Simulation summary

Cd1 S1 (#160) (at 3 GPa) was studied in r2SCAN, where its V/N equals 24.3 Å3/atom. As measured, Cd1 S1 (F-43m) at ambient pressure has a volume of 24.81 Å³/atom (diffraction). Ge1 Se2 (#122) (at 2 GPa) was studied in PBEsol (remark: doubtful: it relaxed to a cell whose proportions differ from the given one's by over 8%), where its V/N equals 24.2 Å3/atom. Mg4RhAu (Cmmm) was studied in PET-OMat-S (machine-learned potential), where its V/N equals 18.1 Å3/atom. Within HSE06+D3, MgAl2SnO6 (P-3m1) (at 3 GPa) is found to have a V/N of 10.7 Å3/atom. Within r2SCAN, C3 Hf2 N4 Zr5 (#160) (at 8 GPa) is found to have a V/N of 12.0 Å3/atom. Ge1 S4 Sc5 Se1 (#12) (+3.6% equibiaxial strain in (010)) was studied in r2SCAN, where its V/N equals 21.5 Å3/atom. Within r2SCAN, Au1 Co1 Cu1 Ni2 (#99) (-1.6% equibiaxial strain in (001)) is found to have a V/N of 12.2 Å3/atom. Within rVV10, C18H12N4 (#2) is found to have a V/N of 10.5 Å3/atom. Measurements on it find a volume of 11.19 Å³/atom (295 K, diffraction). Within r2SCAN+rVV10, Cd1 Hg4 Se1 Te4 (#44) is found to have a V/N of 33.4 Å3/atom. Ge1 Si3 Sr2 Zn4 (#115) (+2% equibiaxial strain in (001)) was studied in PET-MAD-S 1.6 (machine-learned potential), where its V/N equals 19.8 Å3/atom. Fe1 Ge2 Mn1 (#123) (-2.25% equibiaxial strain in (100)) was studied in MACE-MPA-0 (machine-learned potential), where its V/N equals 12.0 Å3/atom. Within vdW-DF3-opt2, Ag2 Be1 S4 Sn1 (#121) is found to have a V/N of 20.9 Å3/atom.